First-principles data

Li2AgSb in Cmcm
functional: r2SCANh
atomic volume: 20.7 Å³/atom
experiment: Li2AgSb (F-43m): volume 17.83 Å³/atom (diffraction)